BEEF-vdW gives LaNi (space group P63/mmc) a formation energy per atom of -0.31 eV atom⁻¹. When LaNi (Cmcm) is measured, the formation enthalpy is -49.6 kJ/mol (298 K, high temperature calorimetry). HSE06 predicts that CdTe (space group P42/mnm) has a volume per atom of 37.2 A^3/atom. In experiments on CdTe (F-43m), the volume is 34.01 Å³/atom (diffraction). PBEsol gives HfZrO2Se2 (space group Pmm2) (at 2.5 GPa) a d_max from Se to its first coordination shell of 2.750 Å and a volumetric strain of -2.334 %. SevenNet-l3i5 (machine-learned potential) gives Cs3SO4F (space group P-43m) (remark: without LO-TO splitting) a highest optical phonon frequency at Γ of 1015 cm-1. HSE06 gives ScPdSb2 (space group P4/nmm) a volume per atom of 21.4 A^3/atom. N12 predicts that Sc6Zn5Al (space group Cmmm) has a volume per atom of 18.4 A^3/atom. r2SCAN predicts that Cu6SnMoS8 (space group F-43m) (at 2 GPa) has a volume per atom of 19.1 A^3/atom. HISS predicts that HgScAu (space group Cmcm) has a computed band gap of 0.00 eV.